First-principles data

optB88-vdW run on O6S2Zr in P-3m1 finished: calculated band gap = 3.61 eV
PBEsol run on AlInO6W in P-31c, -1.2% biaxial strain parallel to (11-20) finished: calculated band gap = 2.54 eV
WC run on ordered Hf0.25Ti0.75Se2 in C2/m finished: calculated band gap = 0.00 eV
r2SCAN run on BiInO4 in Cmcm finished: calculated band gap = 0.47 eV
HSE06 run on CPbZr2 in P6_3/mmc finished: calculated band gap = 0.00 eV
HSE03 run on MoSnO2 in P3m1 finished: calculated band gap = 0.00 eV
MN12-SX run on HfSe6TaZr in P3m1 finished: calculated band gap = 0.00 eV
AK13 run on C14H4S12 in P-1, at 4 GPa finished: calculated band gap = 1.34 eV
HSE06 run on VPdTe4 in Cm finished: calculated band gap = 0.00 eV
r²SCANh run on ordered K0.5Rb0.5CdIrCl6 in C2, -1% strain applied along the [100] axis finished: calculated band gap = 3.44 eV
LDA run on Li2MgSe4Si in I-42m finished: calculated band gap = 2.10 eV
r²SCAN+D3(BJ) run on TaSe2 in R-3m, on the lattice of TaS2 finished: calculated band gap = 0.00 eV; vs observed: unstrained TaSe2 (phase not stated): band gap 0 eV (a metal, no gap)
PBEsol run on AlPRb in C2/m, +0.8% strain applied along the [010] axis finished: calculated band gap = 0.60 eV
HSE06 run on N7Ru3Ti2Zr2 in R3m, -0.5% biaxial strain parallel to (0001) finished: calculated band gap = 0.00 eV
LDA run on AgAlGeS4 in I-4 finished: calculated band gap = 1.98 eV
HSE06 run on ordered SnCdS1.5Se0.5 in Pmm2 finished: calculated band gap = 1.04 eV
HSE06 run on Cu2InAlS2Se2 in P1 finished: calculated band gap = 1.80 eV
HSE06 run on Cu2GeS3 in Imm2 (remark: doubtful) finished: calculated band gap = 0.70 eV; vs observed: Cu2GeS3 (Cc): band gap 1.59 eV (exciton photoluminescence)
HSE06 run on LuO4Sb in P2_1/c, in the unit cell of LuBiO4 finished: calculated band gap = 3.68 eV
HSE03 run on ordered Al0.875In0.125As in P-3m1, in the unit cell of Al7InP8 finished: calculated band gap = 0.00 eV
r²SCAN+rVV10 run on B2F8Sr in P-3m1 finished: calculated band gap = 8.65 eV
HISS run on C4H12Si in Pnma finished: calculated band gap = 7.93 eV
HSE06 run on CuMnO2 in P-1, -1% uniaxial strain along [100] finished: calculated band gap = 2.11 eV
HSE06 run on ordered Ta0.25Nb0.75AsSe in C2, P = 2.5 GPa finished: calculated band gap = 0.00 eV
r²SCAN+rVV10 run on CrRh5 in P4/mmm, +1.2% strain applied along the [100] axis finished: calculated band gap = 0.00 eV
HSEsol run on Sn3PtS3Se5 in P3m1 finished: calculated band gap = 0.81 eV
PBEsol run on Ca2O6SbY in Fm-3m finished: calculated band gap = 3.36 eV
GW (G0W0 from r²SCAN) run on Ga4B3As7 in R3m, +2% biaxial strain in the (0001) plane finished: calculated band gap = 0.78 eV
HSE06 run on Hf2O8TiV in C222, +2% biaxial strain parallel to (100) (remark: doubtful) finished: calculated band gap = 1.91 eV
B1WC run on MoO3-II in P21/m, +4.5% shear strain between [100] and [010] finished: calculated band gap = 3.15 eV; vs observed: unstrained MoO3 (α, orthorhombic): band gap 3.0 eV (bulk, approximate value)
HSE06 run on Pb2S2SeZn in Cmc2_1, in the unit cell of Cd2ZnS2Se finished: calculated band gap = 1.36 eV
PBEsol+D3 run on Ba3SrZn3Br14 in P31m finished: calculated band gap = 2.86 eV